Computed values

According to r2SCAN, La<sub>2</sub>C<sub>2</sub>N<sub>4</sub>O [C2/c] has an average electron effective mass of 1.35 m_0. At the PET-OMAD-S (machine-learned potential) level, Zr<sub>2</sub>Mo<sub>3</sub>WO<sub>16</sub> [P1] (ε<sub>biax</sub> = +1% in the (001) plane) shows an elastic strain energy of 1.463 meV/atom and an average of the two in-plane principal stresses (tension taken as positive) of 1.754 GPa. According to r²SCAN+rVV10, Ba<sub>2</sub>SrScO<sub>6</sub> [Fm-3m] (at 8 GPa) has a calculated E<sub>g</sub> of 0.00 eV. According to HSE12s, Nb<sub>3</sub>B<sub>4</sub> [Immm] has a V/N of 10.3 Å³ per atom. Experimentally, it has a volume of 10.97 Å³/atom (diffraction). According to PET-OMat-S (machine-learned potential), CoPt3 [Pm-3m] (+2% biaxial strain in the (110) plane, other dimensions held) has an elastic strain energy of 17.07 meV/atom and an average of the two in-plane principal stresses (tension taken as positive) of 8.997 GPa. According to PBEsol, W<sub>4</sub>CoGaS<sub>8</sub> [F-43m] has a calculated E<sub>g</sub> of 0.00 eV. At the PET-MAD-S 1.6+D3(BJ) (machine-learned potential) level, Li4Sc2Al2Se3S5 [P1] (remark: without LO-TO splitting) shows a top zone-centre optical mode of 441 1/cm. According to LAK, Y<sub>3</sub>As<sub>2</sub>Bi [P-3m1] (33% unlike-species pairs, P3m1 ordering) (remark: doubtful: it includes the strain energy of another functional's geometry) has an E<sub>form</sub> of -1.38 eV atom⁻¹.